Computed values

We ran r2SCAN on wolframite-type scandium niobate (uniaxial strain ε = -2% along [001]) (remark: without LO-TO splitting) and found that its highest phonon wavenumber at q = 0 (without LO–TO splitting) is 823 1/cm.
We ran GAM on the Co-Ti-Al compound Co2TiAl (No. 123) (remark: without LO-TO splitting) and found that its highest phonon wavenumber at q = 0 (without LO–TO splitting) is 372 1/cm.
When BaRh2AsP (I4mm) is calculated with PBEsol (remark: without LO-TO splitting), the highest phonon wavenumber at q = 0 (without LO–TO splitting) is 344 1/cm.
We ran r2SCAN on kyawthuite (SbBiO4) (C2/c) (remark: without LO-TO splitting) and found that its highest phonon wavenumber at q = 0 (without LO–TO splitting) is 678 1/cm. In experiments on SbBiO4 (C2/c), the highest zone-centre phonon is 783 cm⁻¹ (powder, Raman).
We ran PBEsol on the Rh-Co compound RhCo7 (No. 225) (remark: without LO-TO splitting) and found that its highest phonon wavenumber at q = 0 (without LO–TO splitting) is 265 1/cm.
We ran HISS on L12 Ir3Ta (No. 221) (under 4 GPa pressure) (remark: without LO-TO splitting) and found that its highest phonon wavenumber at q = 0 (without LO–TO splitting) is 204 1/cm.
We ran r2SCAN on rubidium lithium tungsten oxide (RbLiWO4) (No. 82) (uniaxial strain ε = -2.4% along [001]) (remark: without LO-TO splitting) and found that its highest phonon wavenumber at q = 0 (without LO–TO splitting) is 962 1/cm.
When GeK4P4Si (No. 23) (uniaxial strain ε = -1% along [001]) is calculated with r2SCAN (remark: without LO-TO splitting), the highest phonon wavenumber at q = 0 (without LO–TO splitting) is 448 1/cm.